First-principles data

| Compound | Symmetry | System | Method | Remark | Calculated smallest valence-to-conduction band gap at the same k-point [eV] | expt. |
|---|---|---|---|---|---|---|
| Ba2Cu2Cd2S5 | C2/m | +2% uniaxial strain along [001] | DFT-HSE06 | - | 2.190 | unstrained Ba2Cu2Cd2S5 (C2/m): band gap = 2.21 eV (UV-vis diffuse reflectance) |
| wurtzite-stannite Cu2CdSiS4 | - | under uniaxial strain of -1.5% in the [010] direction | GW (G0W0@r2SCAN) | doubtful: the differences between the cells may be largely numerical noise or rounding | 1.878 | unstrained Cu2CdSiS4 (orthorhombic, Pmn21): band gap = 2.45 eV |